First-principles data

Measurements on YbAu2 (I4/mmm) find a volume of 19.53 Å³/atom (diffraction). With r²SCAN, we obtain for intermetallic YbAu2 (I4/mmm) (remark: doubtful) a mean atomic volume of 20.8 Å³/atom. Calculations on the lithium scandium telluride LiScTe2 (Pnnm) with HSE06 yield a mean atomic volume of 25.4 Å³/atom. Calculations on SnSSe (C2/m) with r2SCAN+D3(BJ)-ATM yield a mean atomic volume of 25.0 Å³/atom. With EAM (force field), we obtain for FePt3Ni3 (R3m) a mean atomic volume of 12.6 Å³/atom.